{"formula": "ordered Sn0.25Si0.75O2", "sg": "C2, No. 5", "xc": "PBE0@PBE", "calculated largest energy gap near the Fermi level [eV]": 6.204, "calculated E_LUMO − E_HOMO [eV]": 6.204}
{"formula": "LaAlO3", "sg": "I4/mcm", "observed": "LaAlO3 (R-3c): band gap = 5.6 eV (single crystal, optical measurement)", "xc": "HSE06@PBE", "calculated largest energy gap near the Fermi level [eV]": 5.268, "calculated E_LUMO − E_HOMO [eV]": 5.268}
{"formula": "CaH12O6Br2", "sg": "P321, No. 150", "case": "neutral Br self-interstitial (Br_i), 42-atom cell", "xc": "HSE06@PBE", "calculated largest energy gap near the Fermi level [eV]": 3.246, "calculated E_LUMO − E_HOMO [eV]": 1.535, "total spin moment ms of the cell [Bohr magnetons]": 1, "highest spin moment of any atom [Bohr magnetons]": 0.349}
{"formula": "lead zirconium titanium oxide Pb3ZrTi2O9", "sg": "Pm, No. 6", "case": "substitutional Sr impurity at the Pb site (Sr_Pb) (8-fold site), 1 in 6", "xc": "DFT-HSE06", "calculated largest energy gap near the Fermi level [eV]": 3.470, "calculated E_LUMO − E_HOMO [eV]": 3.470}
{"formula": "ordered GaSe0.5S0.5", "sg": "P3m1, No. 156", "case": "neutral vacant Se site (Va_Se) (site 1 of 4), 48-atom cell", "xc": "PBE+D3(BJ)", "calculated largest energy gap near the Fermi level [eV]": 0.575, "calculated E_LUMO − E_HOMO [eV]": 0.575}
{"formula": "H4FeMnO4", "sg": "P2/m, No. 10", "xc": "DFT (LDA)", "remark": "not the ground state; doubtful", "calculated largest energy gap near the Fermi level [eV]": 0.260}
{"formula": "orthorhombic SiSe2", "sg": "Ibam, No. 72", "case": "neutral vacant Se site (Va_Se), 36-atom cell", "observed": "undoped SiSe2 (phase not stated): band gap = 2.4 eV", "xc": "PBE+D4", "calculated largest energy gap near the Fermi level [eV]": 1.662, "calculated E_LUMO − E_HOMO [eV]": 1.662}
{"formula": "MgZnRh4O8", "sg": "F-43m", "case": "neutral O vacancy (next to 3 Rh and 1 Zn), 28-atom cell", "xc": "HSE06@PBE", "calculated largest energy gap near the Fermi level [eV]": 2.305, "calculated E_LUMO − E_HOMO [eV]": 2.305}